DFT results

PBE gives the (11-20) surface of Sn2PbSeTe2 (space group P3m1) (8.8 Å film) a theoretical direct band gap of 0.796 eV. HSE06 gives the (11-20) facet of ordered PbS0.5Se0.5 (space group R-3m) (film thickness 8.6 Å) a theoretical direct band gap of 1.956 eV. Experimentally, bulk PbS0.5Se0.5 (alloy, Fm-3m) has a band gap of 0.33 eV (300 K). PBEsol gives the (10-10) facet of wurtzite InN (film thickness 12.2 Å) a theoretical direct band gap of 0.215 eV. As measured, bulk InN (P63mc) has a band gap of 0.7 eV (300 K, direct). HSE06 gives the (100) facet of BiSbSe3 (space group Pnma) (film thickness 17.4 Å) a theoretical direct band gap of 1.625 eV. PBEsol gives the (11-20) facet of ordered AlP0.25As0.5Sb0.25 (space group R3m) (film thickness 8.1 Å) a theoretical direct band gap of 1.127 eV. PBE gives the (11-20) surface of Hg2AsI (space group R3m) (4.4 Å film) a theoretical direct band gap of 2.205 eV. PBE0@PBE predicts that the (001) facet of β-TaNO (film thickness 7.7 Å) has a theoretical direct band gap of 3.874 eV. When bulk TaNO (P21/c) is measured, the smallest direct gap is 2.67 eV (powder, optical). HSE06 gives ordered Sn0.4Ge0.6Se0.2Te0.8 (space group Cm) a theoretical direct band gap of 0.505 eV. PBE gives CdZnSe2 (space group P3m1) a theoretical direct band gap of 0.645 eV. When CdZnSe2 (alloy, F-43m) is measured, the band gap is 2.1 eV (experimental value quoted from Adachi's 2009 compilation). HSE06@PBE predicts that the (100) facet of Ta2O5 (space group Cmmm) (film thickness 7.7 Å) has a theoretical direct band gap of 5.130 eV. Experimentally, bulk Ta2O5 (Amm2) has a band gap of 4.0 eV (powder, diffuse reflectance). PBEsol predicts that the (010) surface of HfSnO4 (space group Cmmm) (13.6 Å film) has a theoretical direct band gap of 1.880 eV. PBE gives the (010) surface of InGa2P3 (space group Imm2) (5.9 Å film) a theoretical direct band gap of 0.872 eV. HSE06@PBE predicts that a (010) surface slab of ordered In0.5Ga0.5N (ca. 12 Å thick, in the ordered crystal's own setting) has a theoretical direct band gap of 1.428 eV. r2SCAN0 gives the (110) surface of chalcopyrite CuAlSe2 (space group I-42d) (8.0 Å film) a theoretical direct band gap of 3.619 eV. As measured, bulk CuAlSe2 (I-42d) has a band gap of 2.67 eV (295 K). rev-vdW-DF2 predicts that the (100) facet of ThCr2Si2-type Cu2BaS2 (film thickness 7.7 Å) has a theoretical direct band gap of 0.425 eV. Measurements on bulk Cu2BaS2 (α, Pnma) find a band gap of 2.3 eV. PBE0@PBE gives a 2D sheet of t-SnBaF4 (2-layer) a theoretical direct band gap of 5.073 eV.